Computed values

1. diyttrium carbide electride [R-3m]: r2SCAN+D4 V/N 23.0 Å³ per atom [measured: volume 22.71 Å³/atom (diffraction)]
2. U2Co2In [P4/mbm]: LDA V/N 16.9 Å³ per atom
3. ScNi2Si2 [I4/mmm]: r2SCAN V/N 13.7 Å³ per atom
4. Ca3Mg4Sn4 [Immm]: r2SCAN V/N 26.4 Å³ per atom
5. HgTeO4 [C2/c]: HSE06 V/N 17.5 Å³ per atom
6. MnGaGeO5 [Pnnm]: r2SCAN+U V/N 12.7 Å³ per atom
7. Egyptian blue (CaCuSi4O10): r2SCAN+U V/N 12.7 Å³ per atom [measured: volume 12.60 Å³/atom (diffraction)]
8. Zn2SnSiP4 [I-4]: HSE06 V/N 20.9 Å³ per atom
9. PrNiAs [P63/mmc]: r2SCAN V/N 20.0 Å³ per atom
10. Ho2Re2C3 [C2/m]: r2SCAN V/N 14.0 Å³ per atom
11. ThCo2Al10 [Cmcm]: r2SCAN V/N 15.6 Å³ per atom
12. CaBi2Se4 [R-3m]: r2SCAN V/N 29.3 Å³ per atom